First-principles data

crystal & symmetry & system & method & atomic volume [Å3/atom] & experiment \\
\hline
BaLuPd₂Ga₂ & P-3m1, #164 & - & r2SCAN & 22.9 & - \\
TaMoRu₃Ag₃ & P-6m2, #187 & - & PET-OMAD-S (machine-learned potential) & 15.0 & - \\
Heusler HfCu2Al & Fm-3m & - & HSE06 & 14.9 & - \\
Sc₂In₂S & R-3m, #166 & - & LDA & 21.1 & - \\
Hf2TiSiO8 & Cmm2 & - & PBEsol & 10.7 & - \\
Al₂NP & Pmn2₁, #31 & under biaxial strain of +1.5% in the (001) plane & PBEsol & 14.9 & - \\
Bi2O2Se & I4/mmm & - & LDA & 18.1 & volume = 18.49 Å³/atom (diffraction) \\
Ag3TiF7 & Cm & - & LDA & 12.3 & - \\